r2SCAN+U predicts that CrTiMoO6 (space group P42nm) has a highest magnetic moment on any atom of 2.41 Bohr magnetons, a μ$_{0M}$ of 0.49 T and a ferromagnetic stabilization energy relative to the lowest competing magnetic order of 12.3 meV per magnetic atom.

r2SCAN+U gives RhFeLa$_{2}$O$_{6}$ (space group P2$_{1}$/c) a highest magnetic moment on any atom of 3.92 Bohr magnetons, a μ$_{0M}$ of 0.00 T and a ferromagnetic stabilization energy relative to the lowest competing magnetic order of -13 meV per magnetic atom.

DFT-PBEsol predicts that Mn$_{4}$W$_{2}$TaB$_{4}$ (space group I4/mmm) (remark: the magnetic order is undecided) has a highest magnetic moment on any atom of 1.10 Bohr magnetons, a μ$_{0M}$ of 0.00 T, an abs((N_↑ − N_↓)/(N_↑ + N_↓)) at E$_{F}$ of 0.00 % and a ferromagnetic stabilization energy relative to the lowest competing magnetic order of -4 meV per magnetic atom.

DFT (r2SCAN) predicts that Cu$_{4}$Mn$_{3}$Te (space group Amm2) has a highest magnetic moment on any atom of 3.92 Bohr magnetons, a μ$_{0M}$ of 0.00 T, an abs((N_↑ − N_↓)/(N_↑ + N_↓)) at E$_{F}$ of 0.00 % and a ferromagnetic stabilization energy relative to the lowest competing magnetic order of -94 meV per magnetic atom.

HSE06+D3 gives MnRuO$_{7}$S (space group P$\bar{1}$) a highest magnetic moment on any atom of 3.23 Bohr magnetons and a μ$_{0M}$ of 0.40 T.

r2SCAN+U predicts that Ni$_{2}$VO$_{7}$As (space group Cc) has a highest magnetic moment on any atom of 1.68 Bohr magnetons, a μ$_{0M}$ of 0.00 T and a ferromagnetic stabilization energy relative to the lowest competing magnetic order of -2 meV per magnetic atom.

DFT (r2SCAN) predicts that Y$_{7}$B$_{3}$ (space group Pmmm) has a highest magnetic moment on any atom of 0.24 Bohr magnetons, a μ$_{0M}$ of 0.00 T and an abs((N_↑ − N_↓)/(N_↑ + N_↓)) at E$_{F}$ of 2 %.

r2SCAN+U predicts that MoMnO$_{4}$ (space group P2$_{1}$) has a highest magnetic moment on any atom of 3.38 Bohr magnetons and a μ$_{0M}$ of 0.89 T.

DFT (r2SCAN) predicts that Co2ZrO4 (space group I41/a) has a highest magnetic moment on any atom of 2.39 Bohr magnetons, a μ$_{0M}$ of 0.00 T and a ferromagnetic stabilization energy relative to the lowest competing magnetic order of -52 meV per magnetic atom.

DFT (r2SCAN) gives Mo$_{3}$AlO$_{6}$ (space group C2/m) a highest magnetic moment on any atom of 1.06 Bohr magnetons, a μ$_{0M}$ of 0.00 T and a ferromagnetic stabilization energy relative to the lowest competing magnetic order of -1 meV per magnetic atom.

r2SCAN+rVV10 gives ordered NiHf$_{0.5}$Zr$_{0.5}$S$_{3}$ (space group Fdd2) a highest magnetic moment on any atom of 1.36 Bohr magnetons, a μ$_{0M}$ of 0.00 T and a ferromagnetic stabilization energy relative to the lowest competing magnetic order of -132 meV per magnetic atom.

r2SCAN+U predicts that In$_{4}$Fe$_{3}$MnO$_{12}$ (space group P6$_{3}$/mmc) (remark: the magnetic order is undecided) has a highest magnetic moment on any atom of 3.85 Bohr magnetons and a μ$_{0M}$ of 0.00 T.

DFT (r2SCAN) gives Mn$_{7}$C (space group C2/m) a highest magnetic moment on any atom of 3.72 Bohr magnetons, a μ$_{0M}$ of 0.00 T and an abs((N_↑ − N_↓)/(N_↑ + N_↓)) at E$_{F}$ of 0.00 %.

DFT (r2SCAN) predicts that RuSr$_{3}$IO$_{9}$ (space group R$\bar{3}$) (remark: the magnetic order is undecided) has a highest magnetic moment on any atom of 1.39 Bohr magnetons and a μ$_{0M}$ of 0.00 T.

r2SCAN+rVV10 predicts that AgInO(AsO4) (space group Pnma) has a highest magnetic moment on any atom of 0.44 Bohr magnetons, a μ$_{0M}$ of 0.00 T and a ferromagnetic stabilization energy relative to the lowest competing magnetic order of -6 meV per magnetic atom.

DFT (r2SCAN) gives Al$_{2}$Au$_{2}$Zr (space group I4/mmm) a highest magnetic moment on any atom of 0.56 Bohr magnetons, a μ$_{0M}$ of 0.11 T, an abs((N_↑ − N_↓)/(N_↑ + N_↓)) at E$_{F}$ of 15 % and a ferromagnetic stabilization energy relative to the lowest competing magnetic order of 6 meV per magnetic atom.

DFT (r2SCAN) gives six-layer hexagonal RuBaO$_{3}$ a highest magnetic moment on any atom of 1.15 Bohr magnetons, a μ$_{0M}$ of 0.35 T, an abs((N_↑ − N_↓)/(N_↑ + N_↓)) at E$_{F}$ of 100 % and a ferromagnetic stabilization energy relative to the lowest competing magnetic order of 15 meV per magnetic atom. When RuBaO3 (3C cubic perovskite, Pm-3m) is measured, the saturation moment per atom is 0.16 μB.

r2SCAN+U predicts that NiCu$_{2}$F$_{8}$ (space group C2) has a highest magnetic moment on any atom of 1.59 Bohr magnetons and a μ$_{0M}$ of 0.00 T.

DFT (r2SCAN) predicts that Li7O2 (space group P-3m1) (remark: the magnetic order is undecided) has a highest magnetic moment on any atom of 0.02 Bohr magnetons, a μ$_{0M}$ of 0.04 T and an abs((N_↑ − N_↓)/(N_↑ + N_↓)) at E$_{F}$ of 8 %.

r2SCAN+rVV10 predicts that Ni$_{2}$CoZrP (space group Pmm2) (remark: the magnetic order is undecided) has a highest magnetic moment on any atom of 2.13 Bohr magnetons, a μ$_{0M}$ of 0.46 T, an abs((N_↑ − N_↓)/(N_↑ + N_↓)) at E$_{F}$ of 33 % and a ferromagnetic stabilization energy relative to the lowest competing magnetic order of 0.0 meV per magnetic atom.

DFT (r2SCAN) gives TlVH (space group P4/nmm) a highest magnetic moment on any atom of 1.44 Bohr magnetons, a μ$_{0M}$ of 0.00 T and an abs((N_↑ − N_↓)/(N_↑ + N_↓)) at E$_{F}$ of 0.00 %.

r2SCAN+rVV10 gives VGa$_{2}$CoTe$_{6}$ (space group P3m1) (remark: the magnetic order is undecided) a highest magnetic moment on any atom of 1.76 Bohr magnetons, a μ$_{0M}$ of 0.07 T, an abs((N_↑ − N_↓)/(N_↑ + N_↓)) at E$_{F}$ of 31 % and a ferromagnetic stabilization energy relative to the lowest competing magnetic order of 0.0 meV per magnetic atom.

DFT (r2SCAN) gives V$_{2}$BaSb$_{2}$ (space group Pmm2) a highest magnetic moment on any atom of 1.87 Bohr magnetons, a μ$_{0M}$ of 0.00 T, an abs((N_↑ − N_↓)/(N_↑ + N_↓)) at E$_{F}$ of 3 % and a ferromagnetic stabilization energy relative to the lowest competing magnetic order of -23 meV per magnetic atom.

DFT (r2SCAN) predicts that Pd$_{6}$FeTi (space group P6$_{3}$/mmc) has a highest magnetic moment on any atom of 3.61 Bohr magnetons, a μ$_{0M}$ of 0.43 T, an abs((N_↑ − N_↓)/(N_↑ + N_↓)) at E$_{F}$ of 48 % and a ferromagnetic stabilization energy relative to the lowest competing magnetic order of 8 meV per magnetic atom.